Calculated properties

Compound; Symmetry; System; Theory; Remark; Result; experiment
hafnium germanate; Pnc2, orthorhombic; -; LAK; -; CBM effective mass 0.53 mₑ; -
cubic Laves phase HfNi2; -; -; r2SCAN; -; volume 13.4 A^3/atom; volume = 13.72 Å³/atom (diffraction)
In2Ga3AuBi6; P3m1; on the lattice of In2Ga3AuSb6; LDA; -; near-Fermi-level density of states (DOS, window half-width ≈ 0.4 eV) 0.265 states/eV per atom; -
w-aluminium nitride; -; (0001) biaxial strain, ε = -1.5%; PBEsol; -; minimum optical phonon frequency ω_min at the Γ point (imaginary modes negative) 226.8 cm-1; -
Sr2TiZrO6; P4/mmm, tetragonal; under 4.5 GPa pressure; PBEsol; doubtful; CBM effective mass 0.63 mₑ; -
InAlSeTe; P3m1; +0.8% biaxial strain in the (0001) plane; LDA; -; volume 29.4 A^3/atom; -
cubic strontium tin oxide; Pm-3m, cubic; -; PW91; -; minimum optical phonon frequency ω_min at the Γ point (imaginary modes negative) 46.84 cm-1; -
Sc2PCl3; P4/mmm, tetragonal; -; MACE-MPA-0 (machine-learned potential); -; "shear modulus (VRH average) 32.66 GPa; Hill-averaged Young's modulus 81.69 GPa; elastic constant C11 124.5 GPa; elastic constant C12 29.08 GPa; elastic constant C13 5.20 GPa; elastic constant C33 163.9 GPa"; -
ordered Ge0.375Si0.625; P3m1, trigonal; (0001) biaxial strain, ε = -1.5%; LDA; -; minimum optical phonon frequency ω_min at the Γ point (imaginary modes negative) 61.48 cm-1; -
Nd3CoGaSe7; P6_3, hexagonal; -; PBE; -; volume 24.8 A^3/atom; -
Ga2AlSbAs2; Cm; -1% biaxial strain in the (001) plane; SCAN; -; CBM effective mass 0.06 mₑ; -
GeSb2Se2Te2; -; two-dimensional crystal; r2SCAN; doubtful; ionization potential 5.85 eV; -
PtPdNi2Si4; Pm, monoclinic; -; PBE; -; "shortest Pd nearest-neighbour distance 2.357 Å; longest Pd bond length in the first coordination shell 2.824 Å"; -
ZrNb2N3; I4/mmm, tetragonal; -; MACE-MPA-0 (machine-learned potential); -; E_f -1.24 eV atom⁻¹; -
2H-carborundum; -; sheared by +1.5% between the [1-100] and [0001] axes; PBE; -; CBM effective mass 0.36 mₑ; unstrained SiC (phase not stated): electron mass = 0.6 m_e (mean value)
TiZr2Ta5Si4; Cmm2; -1% uniaxial strain along [010]; rSCAN; -; near-Fermi-level density of states (DOS, window half-width ≈ 0.4 eV) 0.555 states/eV per atom; -